Calculated properties

| formula | space group | system | theory | result | experiment |
|---|---|---|---|---|---|
| Ge7Si | P3m1 | bismuth substitutional on silicon, 1 out of 4 | DFT (r2SCAN) | unit-cell parameter a 4.038 angstrom; c-axis length 13.14 angstrom; mean dopant–neighbour distance over the 4 closest atoms 2.704 angstrom; volumetric strain based on volume per atom 3.502 % | - |
| Ni | Fm-3m | - | DFT (PBEsol) | bulk modulus B 231 GPa | bulk modulus 187.6 GPa (0 K) |
| 3R-gallium(II) selenide | - | nanosheet, thickness of 2 layers | DFT (LDA) | E_vac − E_VBM 5.69 eV | GaSe (P-6m2): ionisation energy 5.4 eV (ultraviolet photoemission in ultrahigh vacuum) |
| ThAl2 | Fd-3m | Ge substituting for Al, 1 in 16 | r2SCAN+rVV10 | mean density of states in a window of roughly ±0.4 eV centred on E_F 0.720 states/eV per atom | - |
| Au2In3Sn | R3m | (11-20) surface, 4.6 Å film | DFT (PBE) | mean density of states in a window of roughly ±0.2 eV centred on E_F 0.491 states/eV per atom | - |
| Ca2Si2As2PBr3 | Cm | - | WC | calculated electronic band gap 0.00 eV | - |
| BiLiSeTe(100) surface | Pmn21 | film thickness 8.9 Å | SCAN | E_vac − E_VBM 4.97 eV | - |
| Mn2V2O7 (manganese pyrovanadate) | C2/m | - | DFT (PBEsol) | volume per atom 12.0 A^3/atom | volume 12.85 Å³/atom (diffraction) |